Computed values

Within r²SCAN, the calcium cadmium hafnium oxide CaCdHf2O6 (Pmc21) is found to have a formation energy of -3.2 eV per atom.

the titanium germanide Ti2Ge (I4/mmm) was studied in r²SCAN, where its volume equals 16 Å³/atom.

Within r²SCAN, the Ba-Mg-Pt-Cu compound BaMg2PtCu (P4/nmm) is found to have a magnetization M of 0.0 μ_B/atom.

Within HSE06+D3, chalcopyrite-ordered GaSb0.5As0.5 is found to have a calculated Eg (direct) of 1.28 eV, a calculated band gap including spin-orbit coupling of 1.11 eV, a D_calc of 5.65 g/cm^3 and an energy relative to the most stable decomposition products of 17 meV/atom. When GaSb0.5As0.5 (alloy, F-43m) is measured, the band gap is 0.81 eV.

Cs2Co6Ni9In13Sb4 (R-3m) was studied in r2SCAN+rVV10, where its shear modulus G equals 34 GPa and its elastic modulus equals 84 GPa.

Within r²SCAN, the Zr-Mn-Fe-Ni compound Zr4Mn3Fe3Ni2 (P63/mmc) is found to have a D_calc of 7.41 g/cm^3, an energy relative to the most stable decomposition products of 57 meV/atom, a cohesion energy of 4.85 eV per atom and a total density of states (TDOS) at EF of 0.80 per eV per atom.

Within GGA-PBEsol, the copper sulfide Cu3S2 (R-3m) is found to have a shear modulus G of 10 GPa and an elastic modulus of 27 GPa.

the nickel tin telluride Ni2Sn4Te (R-3m) was studied in r²SCAN, where its shear modulus G equals 18 GPa and its elastic modulus equals 46 GPa.

Sr4ScIrSb2O12 (R-3) was studied in the study of doping limits (r2SCAN, against HSE06's band edges), where its p-type doping limit above the VBM equals 0.72 eV and its depth of the n-type pinning level below the bottom of the conduction band equals 1.50 eV.

Within r²SCAN, HfTi2TaNbC5 (Cm) is found to have a formation energy of -0.9 eV per atom.

Within GGA-PBEsol, the Pt-Al-Sn compound PtAlSn (F-43m) is found to have a shear modulus G of 35 GPa and an elastic modulus of 97 GPa.

the Mo-Pd compound MoPd2 (C2/m) was studied in r²SCAN, where its D_calc equals 11.36 g/cm^3, its energy relative to the most stable decomposition products equals 88 meV/atom, its cohesion energy equals 4.60 eV per atom and its total density of states (TDOS) at EF equals 0.75 per eV per atom.

the lanthanum indium nitride La3InN2 (P63/mmc) was studied in r²SCAN (remark: the magnetic order is undecided), where its maximum local moment m_max equals 0.15 Bohr magnetons, its spontaneous magnetization equals 0.05 T and its magnitude of the spin polarisation of the Fermi-level density of states equals 29 %.

Within r²SCAN, a (2-1-11) slab of V-Ir-Pt compound VIr2Pt6 (P-31m) is found to have a vacuum work function of 5.5 eV.

the silver beryllium aluminum telluride AgBe2AlTe4 (Pmn21) was studied in an optimally tuned hybrid with spin-orbit coupling, where its calculated band gap Eg equals 2.6 eV.

Within HSE, GeO2 (Pbca) is found to have a calculated Eg (direct) of 4.19 eV and a D_calc of 6.02 g/cm^3. In experiments on GeO2 (amorphous, vitreous), the density is 3.637 g/cm³ (298 K). In experiments on GeO2 (rutile, P42/mnm), the band gap is 4.6 eV (single crystal, spectroscopic ellipsometry).

the Li3La8CuNb4O24(111) surface (P-1) was studied in r²SCAN (remark: may be polar), where its surface formation energy equals 0.9 J m-2.

Within GGA-PBEsol, Ta6NbVP8 (Pmm2) is found to have a magnetization M of 0.0 μ_B/atom.

Within r²SCAN, CaLaAlGeO6 (Pc) is found to have a D_calc of 5.82 g/cm^3 and a cohesion energy of 6.09 eV per atom.

Within r²SCAN, the La-Zr compound LaZr35 (P-6m2) is found to have a D_calc of 6.57 g/cm^3, an energy relative to the most stable decomposition products of 21 meV/atom, a cohesion energy of 5.62 eV per atom and a total density of states (TDOS) at EF of 0.84 per eV per atom.

the barium nickel tin antimonide Ba2Ni2Sn3Sb (Pmma) was studied in r²SCAN, where its volume equals 26 Å³/atom.

A (210) slab of zirconium nickel silicide ZrNiSi (Pnma) (spin polarisation off) was studied in r²SCAN, where its vacuum work function equals 4.2 eV.

The (0001) surface of NiTa3S6 (P6322) (slab: large) was studied in RPBE, where its energy of adsorption of OH (GGA-RPBE) equals 0.11 eV.

Within r²SCAN, RbYP4O12 (P21/c) is found to have a magnetization M of 0.0 μ_B/atom.

Within r²SCAN, BiSbO3 (P21212) is found to have a calculated Eg (direct) of 2.50 eV.

Within r²SCAN, the sodium niobium oxide Na11Nb4O16 (C2/m) is found to have a D_calc of 3.75 g/cm^3, an energy relative to the most stable decomposition products of 51 meV/atom and a cohesion energy of 5.05 eV per atom.

LaMgPO (P4/nmm) was studied in HSE, where its formation energy equals -2.2 eV per atom.

The (001) surface of NaSrBO3 (P21/c) was studied in r²SCAN, where its ionization energy equals 4.2 eV.

Mg3Zn12AlOF31 (Cm) was studied in r2SCAN+rVV10, where its energy relative to the most stable decomposition products equals 18 meV/atom.

Cs6AlSb3 (P63/mmc) was studied in r2SCAN+rVV10, where its bulk modulus B equals 14 GPa.

Ba2Th2SbAs3 (R-3m) was studied in r2SCAN+rVV10, where its formation energy equals -1.5 eV per atom.

Ge on As's site in ScAs2I9 (P1) was studied in the study of a defect in DD-RSH-CAM (with r2SCAN+rVV10's lattice and size correction), where its depth of the defect donor level below the conduction band edge (DD-RSH-CAM functional) equals 2.35 eV, its EA − E_VBM of the defect (DD-RSH-CAM) equals 0.97 eV and its depth of the deepest CTL from the closest band edge (DD-RSH-CAM functional) equals 0.97 eV.